Compound & Symmetry & Functional & Atomic volume [Å^3/atom] & experiment \\
\hline
PdW18S35 & P3m1 & vdW-DF3-opt2 & 17.7 & - \\
high-pressure cubic palladium difluoride & - & r2SCAN0 & 12.5 & PdF2 (P42/mnm): volume 13.87 Å³/atom (diffraction) \\
Ni4VW3O16 & P1 & r²SCAN & 10.2 & - \\
Ba3PbO5 & P4/ncc & r2SCAN+rVV10 & 19.2 & - \\